Benchmark for LiGaCl3 (Pnma)

Volume
- calculated, r2SCAN meta-GGA: 22.56 Å³/atom
- expt.: 22.58 Å³/atom (diffraction)